1. NaSc2ZrO2N2 [R-3m], no spin: r2SCAN calculated band gap 0.00 eV
2. Cs3Ca2F7 [No. 123]: r²SCAN+rVV10 rigidity modulus 20 GPa, modulus of elasticity in tension 53 GPa
3. CsK2Sb [F-43m]: HSE06+D3 V/N 38.8 Å³ per atom
4. CuSb [No. 51]: r2SCAN net spin moment 0.00 μB/atom
5. (001) Ba2PdH4 surface [No. 11]: r²SCAN+rVV10 surface energy 0.55 J/m2
6. Ta2CS [No. 156]: r2SCAN enthalpy of formation -0.81 eV atom⁻¹
7. Ni7Ti9O24 [No. 146], neutral O vacancy, oxygen chemical potential at its upper limit: r2SCAN defect formation enthalpy ΔH_f 5.32 eV
8. MgSi4O9 [No. 2]: HSE06 V/N 15.6 Å³ per atom
9. β-SO3 [P21/c], ion: H, by: interstitial, directions: 3: a search for hops corrected in HSE06 (with a learned potential, which alone relaxed some or all structures) 3D migration barrier of interstitial H (HSE06) 0.91 eV
10. TaO2 [No. 88]: HSE06 calculated lowest direct bandgap 1.58 eV, bandgap calculated with spin–orbit coupling (SOC) 1.31 eV; vs expt.: TaO2 (P42/mnm): band gap = 0.3 eV (film, spectroscopic ellipsometry)
11. (010) KBaPdTaO6 surface [No. 58]: r²SCAN+rVV10 (remark: may be polar) surface energy 1.43 J/m2
12. Sc2Zr3Pb2B8 [P-6m2]: PBEsol bulk modulus B_0 135 GPa
13. (0001) Ir3O surface [No. 147], slab: large: r2SCAN ΔE_H* (r2SCAN) -0.32 eV, CH3 adsorption energy using the regularized-restored SCAN (r²SCAN) functional 0.65 eV, atomic hydrogen adsorption energy minus CH3 adsorption energy from the r²SCAN meta-GGA -0.97 eV
14. Ta4RePt2 [I4/mmm]: r2SCAN V/N 16.8 Å³ per atom
15. Zr27C26 [No. 225]: r2SCAN enthalpy of formation -1.00 eV atom⁻¹
16. Y3AuO6 [No. 2]: r2SCAN V/N 13.6 Å³ per atom
17. GaNb2O5 [No. 2]: r2SCAN (remark: the magnetic order is undecided) largest local moment 0.28 Bohr magnetons, saturation magnetization 0.09 T, abs((N_↑ − N_↓)/(N_↑ + N_↓)) at E_F 61 %, energy of the lowest non-ferromagnetic order relative to the ferromagnetic state 1.7 meV per magnetic atom
18. (011) Hf8N surface [No. 58]: r2SCAN E_vac − E_F 3.62 eV
19. Li4AgI5 [No. 33]: r²SCAN+rVV10 net spin moment 0.00 μB/atom
20. La4Ir9Si2 [No. 164]: r²SCAN+rVV10 rigidity modulus 77 GPa, modulus of elasticity in tension 205 GPa
21. LiScHf4Zr15O39 [P1]: r2SCAN net spin moment 0.00 μB/atom
22. GaAlC2H6Te2 [No. 3]: r2SCAN density 3.16 g/cm^3, ΔE vs. competing phases 26 meV atom⁻¹, cohesion energy 3.64 eV atom⁻¹
23. Th8Zn5Ga3Si10 [No. 156]: r2SCAN net spin moment 0.00 μB/atom
24. Sm3Er2Pt2Pb [No. 121], H in an interstitial position: r2SCAN (remark: 4f moments left out) binding energy for single-H insertion 1.17 eV, lattice volume expansion due to a single hydrogen interstitial -0.8 Å^3, M_tot(host cell + one H atom) − M_tot(host cell) 0.00 Bohr magnetons
25. MnCo3Si6 [No. 71]: r2SCAN net spin moment 0.00 μB/atom
26. KGdH4 [Pnma]: r2SCAN ΔE vs. competing phases 12 meV atom⁻¹
27. Ti2Ta2C2Bi [No. 194]: r2SCAN rigidity modulus 85 GPa, modulus of elasticity in tension 220 GPa
28. MgMnSc4Te8 [No. 216]: r2SCAN V/N 31.4 Å³ per atom
29. Hg7Te [No. 115]: r²SCAN+rVV10 V/N 27.0 Å³ per atom
30. MgFe2Ir4Be [No. 141]: r2SCAN density 14.50 g/cm^3, ΔE vs. competing phases 22 meV atom⁻¹, cohesion energy 5.74 eV atom⁻¹, DOS at E_F 0.35 per eV per atom
31. K2BiPaO6 [No. 195]: r2SCAN net spin moment 0.00 μB/atom
32. HfAs2O7 [No. 2]: r2SCAN density 4.59 g/cm^3, cohesion energy 5.25 eV atom⁻¹